Computed values

Within DFT (LDA), orthorhombic ZnBiI (Cmcm) (+0.8% uniaxial strain along [001]) (remark: without LO-TO splitting) is found to have a highest phonon wavenumber at q = 0 (without LO–TO splitting) of 198 cm⁻¹.
L12 PtPd₃ was studied in DFT (r2SCAN), where its lattice parameter a equals 3.912 angstrom, its density equals 14.27 g cm⁻³ and its mean nearest-neighbour (NN) spacing equals 2.766 angstrom.
monoclinic HfZrO₄ (Pc) (-0.5% biaxial strain in the (001) plane) was studied in DFT (r2SCAN), where its calculated energy gap equals 4.51 eV.
Within PET-OMAD-S (machine-learned potential), tetragonal CsKSe (P4/nmm) is found to have a frequency of the lowest Γ-point optical mode (negative values denote imaginary frequencies) of 40.54 cm⁻¹.
Within PET-OMat-S (machine-learned potential), rhombohedral Sc₂Cd₂C (R3̄m) (remark: without LO-TO splitting) is found to have a highest phonon wavenumber at q = 0 (without LO–TO splitting) of 479 cm⁻¹.
tetragonal RbNaS (P4/nmm) (+1% uniaxial strain along [001], other dimensions held) was studied in DFT-PBEsol, where its E_strained − E_unstrained equals 0.163 meV atom⁻¹ and its uniaxial normal stress (compression negative) equals 0.362 GPa.
Within hybrid DFT (HSE06), MnFePtAl (F-43m) (remark: doubtful: the run may have ended in a false, metastable or unconverged electronic or spin state) is found to have a net spin moment of 1.72 μ_B/atom.
Within r2SCAN+D3(BJ), rhombohedral ZnHfO₃ (R3̄) is found to have a m_e* of 0.41 m_e.
orthorhombic ZrGeO₄ (Cmmm) (-0.8% biaxial strain in the (010) plane) was studied in hybrid DFT (HSE06), where its longest Ge–neighbour distance in the first coordination sphere equals 1.947 angstrom and its perpendicular strain ε_⊥ along the (010) normal equals 0.170 %.
Within SevenNet-0 (machine-learned potential), rhombohedral SrAg₂Ga (R3̄m) (+0.8% uniaxial strain along [1-100]) is found to have a V/N of 25.1 Å3/atom.
Within LDA (VWN), trigonal Zr₂Pt₂Se₇Te (P3m1) is found to have a DOS near E_F (about ±0.4 eV) of 0.257 states/eV per atom.
Within optB88-vdW, orthorhombic ScPdAg (Cmcm) (+4.5% shear strain between [010] and [100]) is found to have a calculated energy gap of 0.00 eV.
LaBrI2 (P21/m) was studied in r2SCAN+D3(BJ), where its ε_s equals 10.0.
orthorhombic Rb₃Cu₂I₅ (Immm) was studied in DFT (r2SCAN) (remark: doubtful), where its m_h* (harmonic average over directions) equals 1.128 m_e.
tetragonal BiSeO (I4/mmm) was studied in DFT-PBEsol (remark: doubtful: the gap is so narrow that the bands may be inverted), where its m_e* equals 0.25 m_e.
trigonal CsNa₅Bi₂ (P3m1) was studied in DFT-PBEsol, where its frequency of the lowest Γ-point optical mode (negative values denote imaginary frequencies) equals 25.16 cm⁻¹.
monoclinic Ba₆S₅Te (C2/m) was studied in DFT-PBEsol, where its frequency of the lowest Γ-point optical mode (negative values denote imaginary frequencies) equals 61.90 cm⁻¹.
Within rigid-ion Morse (force field), hexagonal MgZnO₂ (P6̄m2) is found to have a V/N of 11.0 Å3/atom.
Within MACE-MPA-0 (machine-learned potential), InGa2AlSb4 (C2/m) is found to have a formation energy per atom of 0.05 eV per atom.
cubic RuCo₂Ga (Fm3̄m) was studied in r2SCAN+SOC, where its DOS near E_F (about ±0.2 eV) equals 0.283 states/eV per atom, its maximum site-projected spin moment equals 1.699 Bohr magnetons and its maximum absolute site-resolved orbital moment m_orb equals 0.055 Bohr magnetons.
tetragonal CaAuMnSi₂ (I4̄m2) was studied in DFT (r2SCAN), where its V/N equals 18.3 Å3/atom.
Within LDA+SOC, cubic ZnTe (+2.4% uniaxial strain along [110]) is found to have a calculated energy gap of 0.66 eV. Experimentally, unstrained ZnTe (cubic, F-43m) has a band gap of 2.26 eV (300 K).
Within r2SCAN+D3(BJ), tetragonal BaZnAgGe₂ (I4̄m2) is found to have a formation energy per atom of -0.41 eV per atom.
Cr3Si-type Mo₃Sn (+0.8% biaxial strain in the (110) plane) was studied in hybrid DFT (HSE06), where its calculated energy gap equals 0.00 eV.
orthorhombic GeSi₃C₃Sn (Pmm2) was studied in hybrid DFT (HSE06), where its calculated energy gap equals 0.00 eV.
Within SCAN, orthorhombic MgBeC₄ (Cmmm) is found to have a m_e* of 0.41 m_e.
rhombohedral ScGaN₂ (R3̄m) (+2.4% uniaxial strain along [11-20], other dimensions held) was studied in hybrid DFT (HSE06), where its calculated energy gap equals 2.57 eV.
rhombohedral In₃AlAs₃Bi (R3m) was studied in PET-MAD-S 1.6 (machine-learned potential), where its C44 equals 22.08 GPa, its Poisson's ratio ν_H in the Hill approximation equals 0.307, its aggregate compressional wave velocity V_P equals 3.808 km s⁻¹, its shear sound speed (polycrystalline) equals 2.009 km s⁻¹ and its Θ_D (elastic) equals 217.3 K.
Ga2BP3 (P3m1) was studied in PET-OMat-S (machine-learned potential), where its formation energy per atom equals -0.20 eV per atom.
cubic RbLiSO₄ (F4̄3m) was studied in hybrid DFT (HSE06), where its V/N equals 16.3 Å3/atom. Experiment gives RbLiSO4 (P21/c) a volume of 15.01 Å³/atom (diffraction).
Within DFT-PBEsol, hexagonal Mg₅ZnO₆ (P6̄m2) (remark: without LO-TO splitting) is found to have a highest phonon wavenumber at q = 0 (without LO–TO splitting) of 618 cm⁻¹.
Within DFT (r2SCAN), rhombohedral Mg₄Hg₃S₆Se (R3m) (at 1 GPa) is found to have a lattice parameter a of 4.089 angstrom, a lattice parameter c of 70.03 angstrom, a density of 4.768 g cm⁻³, a mean nearest-neighbour (NN) spacing of 2.475 angstrom and a mean distance d_avg of the 4 nearest atoms from the Mg site of 2.460 angstrom.